Computed values

Formula & Symmetry & Theory & Atomic volume [Å^3/atom] & measured \\
\hline
Ti(CO3)2 & R-3 & r²SCAN+rVV10 & 11.1 & - \\
W31Mo & Fm-3m & r2SCAN meta-GGA & 15.9 & - \\
Mg5O6H2 & #164 & r²SCAN+rVV10 & 8.7 & - \\
Bi4Pt3Te2 & #4 & DFT (PBEsol) & 24.9 & - \\
BaAg5 & P6/mmm & r2SCAN meta-GGA & 22.8 & volume 21.94 Å³/atom (diffraction) \\
LuLaO3 & #62 & r2SCAN meta-GGA & 14.7 & - \\
GeSe3 & #11 & r²SCAN+rVV10 & 25.5 & - \\
NiAsO3 & P1 & r²SCAN+U+rVV10 & 11.8 & - \\